According to r2SCAN+rVV10, rhombohedral Cd2Li2S3 (space group R-3m) has a shear modulus of 32 GPa and a Young's modulus of 82 GPa. At the r2SCAN meta-GGA level, monoclinic CuGaInO4 (space group P2_1/m) shows a largest atomic moment of 0.67 μB, a magnetisation of 0.00 T and a lead of parallel spins over the best other order of -3 meV per magnetic atom. According to r2SCAN meta-GGA, the (010) face of monoclinic NiO2Sr (space group C2/c) (no spin) has an ionization energy of 1.94 eV. At the r2SCAN+rVV10 level, trigonal Bi6C14Cs2Pb (space group P-3) shows an elongation of the equilibrium shape of 1, a flatness of the equilibrium shape of 5.19, a share of the equilibrium shape on its main form of face of 72 %, a mean surface energy of the equilibrium shape of 0.32 J/m² and a formation energy of a 5 nm particle of 0.085 eV per atom. According to r2SCAN+rVV10, rhombohedral CaPbTe2 (space group R-3m) has a net moment of 0.00 μB/atom. At the HSE06 hybrid DFT level, orthorhombic BiLaO3 (space group Pnma) shows a theoretical band gap of 2.31 eV. At the r2SCAN+rVV10 level, K2Li4SrGe24P24 (space group P4/m) shows a bulk modulus of 32 GPa. At the r2SCAN meta-GGA level, MnPtSi (space group Pnma) shows a largest atomic moment of 3.69 μB, a magnetisation of 0.94 T, a size of the spin polarisation at Fermi level of 1 % and a lead of parallel spins over the best other order of 14 meV per magnetic atom. Experiment gives it a saturation moment per atom of 1 μB (orthorhombic TiNiSi-type, in a saturating field, 2 K, pulsed-field magnetisation up to 600 kOe). At the HSE06 hybrid DFT level, monoclinic NiRb2Te2 (space group C2/m) shows a theoretical least direct gap of 2.23 eV and a theoretical band gap with spin-orbit coupling of 1.30 eV. At the HSE06, as a correction to r2SCAN level, the (10-10) surface of SbSi6N7 (space group P31c) (against: Si) shows an ionisation energy by HSE06 of 5.81 eV and an electron affinity by HSE06 of 2.26 eV. At the HSE06 hybrid DFT level, Na2Cu2MgSi2Se6 (space group C2) shows a theoretical least direct gap of 2.78 eV and a theoretical band gap with spin-orbit coupling of 2.69 eV. According to DD-r2SCANH with spin-orbit coupling, rhombohedral As4Mg9Te5Zn2 (space group R-3m) has a theoretical band gap of 1.56 eV. At the r2SCAN meta-GGA level, orthorhombic MgN2Th (space group Imma) shows a density of 7.64 g/cm³, an energy above competing phases of 72 meV/atom and a cohesive energy of 5.70 eV/atom. At the HSEsol level, Li2CdGeO4 (space group Pmn21) shows a theoretical band gap of 4.21 eV. At the r2SCAN meta-GGA level, cubic HfNi4Pt (space group F-43m) shows a net moment of 0.21 μB/atom. At the HSE06's gap, shifted by Allen-Heine-Cardona theory (PBEsol) and a learned potential's expansion (of a structure that only it relaxed) level, monoclinic KSiSrTe3 (space group C2/m) shows a theoretical band gap at 300 K of 2.53 eV. According to r2SCAN+rVV10, Bi4Si3Se12 (space group I-43d) has a density of 5.76 g/cm³, an energy above competing phases of 180 meV/atom and a cohesive energy of 3.29 eV/atom. At the r2SCAN+rVV10 level, Zn3WO6 (space group I-42m) shows a net moment of 0.00 μB/atom. According to r2SCAN+rVV10, the (111) face of spinel CdSe4Y2 has a surface energy of 0.75 J/m2. At the r2SCAN meta-GGA level, Cs2Li2CuGaSe4 (space group C222) shows a bulk modulus of 25 GPa. According to r2SCAN meta-GGA, Ti2Ir2Au2Al (space group I4/mmm) has a shear modulus of 81 GPa and a Young's modulus of 212 GPa. According to r2SCAN+rVV10, monoclinic Cs2HgS4Sn (space group P2_1/c) has a mean linear thermal expansion at 300 K in the full quasi-harmonic approximation by r2SCAN of 31.8 10⁻⁶/K and a share of the positive part of the expansion at 300 K that modes with a negative Grüneisen parameter cancel, by r2SCAN of 1 %. At the r2SCAN meta-GGA level, monoclinic IrNi9Pt2 (space group C2/m) shows a net moment of 0.74 μB/atom. According to r2SCAN meta-GGA, monoclinic AsSc3Te2 (space group C2/m) has a volume of 23.8 Å³/atom. At the r2SCAN meta-GGA level, Ge (space group P43212) shows a net moment of 0.00 μB/atom. According to r2SCAN meta-GGA, triclinic BiCa2Fe2KLa2O12Ti (space group P-1) has a volume of 13.6 Å³/atom. At the r2SCAN meta-GGA level, the (11-20) surface of Ti2Mo4CoAl (space group R-3m) shows a work function of 4.56 eV. According to r2SCAN, against HSE06's band edges, the H interstitial (H_i) in rhombohedral AuLaO2 (space group R-3m) has a defect's donor level, below the conduction-band bottom of 0.98 eV, a defect's acceptor level, above the valence-band top of 2.74 eV, a defect's deepest level, from the nearer band edge of 0.98 eV and a formation energy of interstitial H⁺ at the valence-band top, from H2 gas of -0.88 eV. According to r2SCAN+rVV10, Ba2CaB2N4 (space group R-3m) has a volume of 16.8 Å³/atom. According to DFT (PBEsol), BiMg2ScO6 (space group R3) has a bulk modulus of 143 GPa. According to r2SCAN+rVV10, orthorhombic Be3CdSe4 (space group Pmn2_1) has a net moment of 0.00 μB/atom. According to r2SCAN meta-GGA, monoclinic N7Ti9 (space group C2/m) has a volume of 10.6 Å³/atom.